Calculated properties

## (100) KHI₂ surface (I4/mcm), 3.9 Å film
HSE12s results
computed band gap: 4.96 eV

## Hf4MoPd3 (P4/mmm), (110) surface, 9.2 Å film
DFT (r2SCAN) results
work function: 4.05 eV

## Ba₂Pd₆BAs (R-3m), C atom occupying a B lattice site, 1 in 4
r²SCAN+D3(BJ)-ATM results
density of states within about 0.4 eV of the Fermi level: 0.477 states/eV per atom

## WIr7 (Fm-3m), neutral Ir-on-W antisite, 32-atom cell
DFT (r2SCAN) results
density of states within about 0.4 eV of the Fermi level: 0.801 states/eV per atom

## MgHfNi₂Bi₂ (Fdd2), neutral Hf on the Bi site, 24-atom cell, from the pure elements
DFT (PBEsol) results
formation energy: 1.73 eV

## (11-20) LuCuSi surface (P6₃/mmc), 4.1 Å film
hybrid DFT (HSE06) results
computed smallest direct gap: 0.842 eV

## MgLaAu₂Zn₂ (P-3m1)
PET-MAD-S 1.6 (machine-learned potential) results
volume: 20.3 Å³/atom

## Ir3Co (P-6m2), Fe substituting for Ir (next to 12 Ir), 1 in 27
MACE-MPA-0 (machine-learned potential) results
substitution energy: -0.53 eV

## La5Ag4Cu (P4/mmm), (101) surface, 14.5 Å film
vdW-DF-cx results
density of states within about 0.2 eV of the Fermi level: 1.096 states/eV per atom

## Mg₃AgZn₈ (P3m1), neutral missing Mg atom (next to 4 Mg and 12 Zn), 36-atom cell, from the pure elements
SevenNet-l3i5 (machine-learned potential) results
formation energy: 0.90 eV

## Pt₂NiCu₃, thin film exposing the (001) face, about 11 Å thick (on the ordered crystal's own axes), with Co for the outermost Cu
hybrid DFT (HSE06) results
computed band gap: 0.00 eV

## Y₃Zr₃TaN₈ (R-3m), neutral Y on the Zr site, 30-atom cell
r²SCAN+rVV10 results
density of states within about 0.4 eV of the Fermi level: 0.134 states/eV per atom

## osbornite (titanium nitride), Sc atom occupying a Ti lattice site, 12.5% Sc
LAK results
density of states within about 0.4 eV of the Fermi level: 0.405 states/eV per atom

## BaCa2PSb (P4mm)
SevenNet-l3i5 (machine-learned potential) results
elastic constant C44: 5.28 GPa
Poisson's ratio (Hill average): 0.324
longitudinal speed of sound in a polycrystal: 3.218 km/s
transverse speed of sound in a polycrystal: 1.641 km/s
elastic Debye temperature: 160.8 K

## MnFe₆Ga (P-6m2)
DFT (PBEsol) results
remark: doubtful
lattice constant a: 4.989 Å
lattice constant c: 4.004 Å

## (010) IrPTe surface (Pmn2₁), 9.8 Å film
DFT (PBEsol) results
computed band gap: 0.00 eV

## ScZrSi (P-62m), neutral Zr vacancy, 27-atom cell, from the pure elements
DFT (PBEsol) results
formation energy: 2.85 eV

## LiHg2GaTe4 (I-42m)
PET-MAD-S 1.6 (machine-learned potential) results
elastic constant C44: 18.93 GPa
Poisson's ratio (Hill average): 0.324
longitudinal speed of sound in a polycrystal: 2.820 km/s
transverse speed of sound in a polycrystal: 1.438 km/s
elastic Debye temperature: 150.0 K

## Cu₂MoSe₄ (I-42m), two-dimensional crystal, 3 layers
DFT-LDA results
electron effective mass: 0.86 m_e

## Y₄SnN₂S (P-6m2), neutral missing N atom, 32-atom cell, from the pure elements
hybrid DFT (HSE06) results
remark: doubtful: it includes the strain energy of another functional's geometry
formation energy: 4.41 eV

## (10-10) Mg₃TiRh₄ surface (R-3m), 5.0 Å film
DFT-LDA results
density of states within about 0.2 eV of the Fermi level: 0.517 states/eV per atom

## TiCo₃ (P6₃/mmc)
PET-OMat-S (machine-learned potential) results
volume: 11.5 Å³/atom
measured: TiCo3 (Pm-3m): volume 11.38 Å³/atom (diffraction)

## La₆In₂Au₁₀Ag₃Ga₉ (C2), close pair
SCAN+rVV10 results
remark: doubtful: it includes the strain energy of another functional's geometry
interaction energy of the pair (negative for attraction): 0.117 eV

## (110) Ti₂MoCu surface (P4/mmm), 4.5 Å film
hybrid DFT (HSE06) results
density of states within about 0.2 eV of the Fermi level: 0.740 states/eV per atom

## Mg₃ZnIn (C2/m), neutral missing Mg atom (next to 3 In, 7 Mg and 3 Zn), 30-atom cell, from the pure elements
DFT-LDA results
remark: doubtful: it includes the strain energy of another functional's geometry
formation energy: 1.01 eV

## (110) Sc₂HfIn₃ surface (P4/mmm), 4.5 Å film
HSE12s results
remark: doubtful: it includes the strain energy of another functional's geometry
surface energy: 1.15 J/m2

## (10-10) YSc₂Al₆ surface (P6/mmm), 6.7 Å film
hybrid DFT (HSE06) results
remark: doubtful: it includes the strain energy of another functional's geometry
surface energy: 1.35 J/m2

## HgPH3 (P21/m), sheet, 1 layer
r²SCAN+rVV10 results
height between the outermost atoms: 4.484 Å
lattice constant a: 4.164 Å
lattice constant b: 7.296 Å

## Cd₂AlIn₃O₈ (R-3m)
PBEsol+D3 results
remark: doubtful: it includes the strain energy of another functional's geometry
formation energy: -1.80 eV/atom

## CaPd₆Cu₆ (C2/m), neutral Pd on the Cu site (site 2 of 2), 26-atom cell
DFT (r2SCAN) results
remark: doubtful: the average over energy may be far from the value at the Fermi level itself, and can even change the other way
density of states within about 0.4 eV of the Fermi level: 0.433 states/eV per atom

## InGa₄As₄Sb (Cm)
PET-OMat-S (machine-learned potential) results
elastic Debye temperature: 277.8 K

## (110) ordered TaW₀.₅Mo₀.₅ surface (P4mm), 9.0 Å film
DFT (PBEsol) results
surface energy: 3.05 J/m2